DFT results

* monoclinic ordered Hf0.5Ti0.5I4 (P2, monoclinic): PBE0 calculated minimum vertical band gap 2.700 eV
* InAlPAs (R3m), +6.75% shear strain between [1-100] and [0001]: GW (G₀W₀@PBE) calculated minimum vertical band gap 1.230 eV
* Ge2Si (P3m1), -0.75% uniaxial strain along [11-20]: HSE06@PBE calculated minimum vertical band gap 1.139 eV
* trigonal GaScBN3 (P3m1, trigonal), lattice fixed to that of GaAlBN3: PBE0 calculated minimum vertical band gap 4.486 eV
* rhombohedral WSSe (R3m, rhombohedral): PBE calculated minimum vertical band gap 1.792 eV; vs experiment: WSSe (alloy, P63/mmc): optical gap = 1.77 eV (1 layer, micro-photoluminescence peak)
* monoclinic HfSiO4 (C2/m, monoclinic): HSE06 calculated minimum vertical band gap 5.931 eV
* orthorhombic ordered Sn0.5Ge0.5S (Pmn21, orthorhombic): PBEsol0 calculated minimum vertical band gap 2.424 eV
* Mg3CTe (Pm-3m), +2.4% biaxial strain in the (001) plane: HSE06@PBE calculated minimum vertical band gap 1.280 eV
* triclinic ordered Sn0.25Si0.25Ge0.5O2 (P-1, triclinic), (001)-plane biaxial strain: +1%: PBE calculated minimum vertical band gap 1.354 eV
* trigonal Pb2MgS2Se (P-3m1, trigonal), under biaxial strain of +3% in the (0001) plane, other dimensions fixed: GW (G₀W₀@LDA) calculated minimum vertical band gap 1.329 eV
* 3C-SiC, (001)-plane biaxial strain: -1%: MS2 calculated minimum vertical band gap 4.876 eV; vs experiment: unstrained SiC (3C, F-43m): smallest direct gap = 6.0 eV (298 K)
* wurtzite GaN (P63mc), +1.2% uniaxial strain along [1-100]: HSE06@PBE calculated minimum vertical band gap 3.134 eV; vs experiment: unstrained GaN (P63mc): band gap = 3.44 eV (direct)
* ScAlN2 (P4/mmm), +2% uniaxial strain along [100], other dimensions held: RPBE calculated minimum vertical band gap 0.773 eV
* orthorhombic ordered GeS0.5Se0.5 (Amm2, orthorhombic): rev-vdW-DF2 calculated minimum vertical band gap 0.925 eV; vs experiment: GeS0.5Se0.5 (alloy, Pnma): smallest direct gap = 1.38 eV (polarised absorption and photoreflectance)
* trigonal ordered In0.5Ga0.5S0.5Se0.5 (P3m1, trigonal), (0001)-plane biaxial strain: +2.4%: HSE06@PBE calculated minimum vertical band gap 0.487 eV
* orthorhombic ordered Ta1.5Nb0.5O5 (Pmm2, orthorhombic): HSE06@PBE calculated minimum vertical band gap 4.282 eV